With r2SCAN+rVV10, we obtain for SrCuGe3 [I4mm] a formation energy of -0.36 eV atom⁻¹. With r²SCAN, we obtain for Ca2Pt2Sb [C2/c] a formation energy of -1.07 eV atom⁻¹. With r2SCAN+rVV10, we obtain for Cs4ZrTe4 [P42/nmc] a formation energy of -1.28 eV atom⁻¹. Calculations on Ga2HgSe2 [R-3m] with vdW-DF3-opt2 yield a formation energy of -0.42 eV atom⁻¹. Calculations on B2Co3Hf [P6/mmm] with r2SCAN+rVV10 yield a formation energy of -0.50 eV atom⁻¹. With HSE, we obtain for La3SnN2 [Pmmn] a formation energy of -1.18 eV atom⁻¹. Calculations on HfSSi [P4/nmm] with r²SCAN yield a formation energy of -1.26 eV atom⁻¹. Calculations on CsDy(C2O4)(SO4)·H2O [P21/c] with r²SCAN yield a formation energy of -1.90 eV atom⁻¹. With r²SCAN, we obtain for Bi16FeO56Sn15 [P-1] a formation energy of -1.60 eV atom⁻¹. Experiment gives S2Ta (P63/mmc) a formation enthalpy of -354 kJ/mol (powder, Kubaschewski's thermochemical tables). Calculations on 2H-S2Ta with r2SCAN+rVV10 yield a formation energy of -1.21 eV atom⁻¹. Calculations on La2Rh3Cu [R-3m] with r²SCAN yield a formation energy of -0.64 eV atom⁻¹. Calculations on LiRh2Si2 [P4/mbm] with r²SCAN yield a formation energy of -0.79 eV atom⁻¹.